Calculated properties

[r2SCAN] FMnSbSr in No. 129, biaxially strained by -0.75% in the (001) plane: a-axis length = 4.293 Å, unit-cell edge length c = 9.559 Å, ρ = 5.341 g/cm^3, ⟨d_NN⟩ = 2.626 Å, shortest Mn–neighbor distance in the first coordination shell = 2.736 Å, longest Mn bond length in the first coordination shell = 3.035 Å
[PBE] LaIrGe3 in I4mm: a-axis length = 4.474 Å, unit-cell edge length c = 10.17 Å, ρ = 8.954 g/cm^3, ⟨d_NN⟩ = 2.610 Å, shortest Ir–neighbor distance in the first coordination shell = 2.420 Å, longest Ir bond length in the first coordination shell = 2.475 Å; vs experiment: a = 4.434 Å (single crystal, 300 K, single-crystal X-ray diffraction)
[rSCAN] SSeV, atomically thin sheet, isotropic in-plane strain of +1%: DOS within ~0.2 eV of E_F = 0.349 states/eV per atom, DOS spin polarization near E_F = 64.75 %, largest on-site spin moment = 1.153 μB
[optB88-vdW] cubic ruthenium ditelluride: lowest Γ-point phonon frequency excluding acoustic modes (imaginary reported as negative) = 97.90 cm⁻¹
[PBE] DyInLi2 in No. 225: DOS spin polarization near E_F = -94.08 %, largest on-site spin moment = 4.603 μB
[LDA] tin carbide (SnC) in No. 187: volume = 14.3 Å^3/atom
[MACE-MPA-0 (machine-learned potential)] HfO8Si3 in No. 5, pressure: 9 GPa: volume = 9.9 Å^3/atom
[PBEsol] C8Ta4W3Zr in No. 160, biaxially strained by -0.8% in the (0001) plane: ε_⊥ (normal to the (0001) plane) = 0.768 %
[r2SCAN] α-PbO2-type tin dioxide: ε_s = 11.7; vs experiment: SnO2 (cassiterite, P42/mnm): static permittivity = 14 (natural mineral grains)
[LDA] Sn2SbI in P-6m2: lowest Γ-point phonon frequency excluding acoustic modes (imaginary reported as negative) = 56.33 cm⁻¹
[PBEsol] MnP-type iron monophosphide in No. 62: formation energy from the elements = -0.76 eV per atom; vs experiment: formation enthalpy = -28 kcal/mol (298 K)
[PBEsol] O6SnSr2Zr in No. 87: a-axis length = 5.710 Å, unit-cell edge length c = 8.240 Å, ρ = 5.949 g/cm^3, ⟨d_NN⟩ = 2.165 Å
[vdW-DF-C09] InNb2AsS4 in P-3m1 (remark: doubtful): DOS within ~0.2 eV of E_F = 0.378 states/eV per atom
[r2SCAN] CGe2 in No. 164: DOS within ~0.2 eV of E_F = 0.148 states/eV per atom
[PBEsol] CuHg3S4 in No. 25, biaxially strained by +2% in the (010) plane: volume = 23.3 Å^3/atom
[revPBE] O8Si3Ti in No. 156 (remark: doubtful: it includes the strain energy of another functional's geometry): formation energy from the elements = -2.71 eV per atom
[PBEsol] RuS4Ti in No. 65: DOS within ~0.2 eV of E_F = 0.619 states/eV per atom
[PBEsol] Ru2TaTi in No. 123, uniaxial [001] strain of -0.5%: average lateral strain = 0.234 %
[MACE-MPA-0 (machine-learned potential)] Zr2HfCN2 in P3m1: lowest Γ-point phonon frequency excluding acoustic modes (imaginary reported as negative) = 106.5 cm⁻¹
[TPSS] PbSi2CGe2 in P3m1 (remark: doubtful: it includes the strain energy of another functional's geometry): formation energy from the elements = 0.54 eV per atom
[PET-OMat-S (machine-learned potential)] Al6AsN5 in No. 8: volume = 12.2 Å^3/atom
[GLLB-SC] SSe5 in No. 1: conduction-band effective mass = 0.29 m_0
[PBE] defect chalcopyrite mercury indium selenide, biaxially strained by +0.75% in the (001) plane: ε_⊥ (normal to the (001) plane) = -0.777 %
[PBEsol] cubic barium ruthenate, pressure: 4 GPa: lowest Γ-point phonon frequency excluding acoustic modes (imaginary reported as negative) = 147.2 cm⁻¹
[r2SCAN] N6TaW5 in No. 8: DOS within ~0.4 eV of E_F = 0.461 states/eV per atom
[PBEsol] C2PbSi2Sn in No. 156: volume = 17.3 Å^3/atom
[GFN1-xTB (tight binding)] wurtzite SiGe in P63mc: elastic stiffness c44 = 29.74 GPa, Poisson's ratio (Hill) = 0.285, empirical-model Hv = 5.751 GPa, longitudinal wave velocity of the polycrystalline aggregate = 5.919 km/s, shear sound speed (polycrystalline) = 3.248 km/s, elastic Debye temperature θ_D = 378.2 K
[r2SCAN] Al2GaInSb4 in No. 25: lowest Γ-point phonon frequency excluding acoustic modes (imaginary reported as negative) = 47.00 cm⁻¹
[AM05] BrKLaN in No. 160, biaxially strained by +1.6% in the (11-20) plane: calculated bandgap energy = 2.08 eV
[vdW-DF-cx] Mo2Nb in No. 69: bulk elastic modulus = 249 GPa
[r2SCAN] ordered Si0.5Sn0.5 in No. 15, biaxially strained by -1% in the (001) plane: energy relative to the unstrained structure = 1.934 meV/atom, average in-plane normal stress (+ tensile, − compressive) = -1.165 GPa
[PBEsol] 2H-zinc sulfide (remark: without LO-TO splitting): maximum zone-center phonon frequency (no LO-TO splitting) = 337 cm⁻¹; vs experiment: ZnS (F-43m): highest zone-centre phonon = 276.9 cm⁻¹ (inelastic neutron scattering at room temperature)